Computed values

WH (P63/mmc), -1.5% biaxial strain in the (0001) plane | MACE-MPA-0 (machine-learned potential) | volume: 8.8 Å^3/atom
Cu₃BiTe₄ (C2/m, #12) | GGA-PBEsol | volume: 23.8 Å^3/atom
ZrRu₃B (Pm3̄m, #221) | MS1 | volume: 13.8 Å^3/atom
In₂PAs (R3m, #160) | N12 | volume: 26.5 Å^3/atom
Hg₄ZnS₅ (I4̄m2, #119), -0.5% uniaxial strain along [100] | r²SCAN | volume: 24.6 Å^3/atom
In₄GaP₃Sb₂ (R3m, #160), at 2 GPa | r²SCAN | volume: 27.3 Å^3/atom
AgAlO2 (P63/mmc), +1.5% uniaxial strain along [1-100] | r²SCAN | volume: 11.1 Å^3/atom; vs measured: unstrained AgAlO2 (P63/mmc): volume = 11.09 Å³/atom (diffraction)
RbKSeS (P3m1) | MS2 | volume: 34.9 Å^3/atom
In₂Sb₂S₃Se₃ (R3m, #160), -1% biaxial strain in the (0001) plane | HSE06+D3(BJ) | volume: 23.4 Å^3/atom
CaZnO2 (P-4m2) | r2SCAN-L | volume: 13.1 Å^3/atom
Ca₂Co₄Si₂GeSb (Amm2, #38) | GGA-PBEsol | volume: 15.8 Å^3/atom
trigonal Se (P3₁21, #152) | PET-MAD-S 1.6+D3(BJ) (machine-learned potential) | volume: 27.5 Å^3/atom; vs measured: volume = 26.10 Å³/atom (diffraction)
Pb₂SbBr (R3̄m, #166) | mBEEF | volume: 34.0 Å^3/atom
Al5N2As3 (Imm2) | MACE-MPA-0 (machine-learned potential) (remark: doubtful: it relaxed to a cell whose proportions differ from the given one's by over 8%) | volume: 17.0 Å^3/atom
HgZn₅S₃Te₃ (P3m1, #156) | vdW-DF3-opt1 | volume: 24.6 Å^3/atom
BeCdSi₂Bi₄ (I4̄, #82) | r²SCAN | volume: 30.4 Å^3/atom
C₂F₆S (P2₁/m, #11), at 4 GPa | BEEF-vdW | volume: 12.1 Å^3/atom
Si₂SnGe (Cc, #9) | SevenNet-0 (machine-learned potential) | volume: 24.5 Å^3/atom
PoSe2 (C2/m) | optPBE-vdW | volume: 30.4 Å^3/atom
TiWCu (P4/nmm, #129) | optPBE-vdW | volume: 15.0 Å^3/atom
NiSi₂ (Fm3̄m, #225) | r²SCAN | volume: 13.0 Å^3/atom; vs measured: volume = 13.17 Å³/atom (diffraction)
Na₂LiTlI₄ (Cmmm, #65), +1% biaxial strain in the (010) plane | PET-MAD-S 1.6 (machine-learned potential) | volume: 34.5 Å^3/atom
InTaO4 (F-43m) | DFT-LDA | volume: 28.9 Å^3/atom; vs measured: InTaO4 (P2/c): volume = 11.98 Å³/atom (diffraction)
Na₄BaP₂ (R3̄m, #166) | WC | volume: 25.0 Å^3/atom